{"compound": "SnSe2O6", "space_group": "P21/c", "system": "-1.2% biaxial strain in the (100) plane", "method": "HSE06", "calculated band gap [eV]": 4.99}
{"compound": "Ga4P3As", "space_group": "P3m1", "system": "-1% biaxial strain in the (11-20) plane", "method": "r2SCAN", "volume [Å³/atom]": 20.6}
{"compound": "tetragonal Na2ScGaS4", "space_group": "#82", "method": "PET-OMAD-S (machine-learned potential)", "energy of formation [eV/atom]": -1.24}
{"compound": "delafossite AgAlO2", "space_group": "#166", "system": "-0.5% equibiaxial strain in (0001)", "method": "r2SCAN", "volume [Å³/atom]": 10.9, "lab value": "unstrained AgAlO2 (P63/mmc): volume 11.09 Å³/atom (diffraction)"}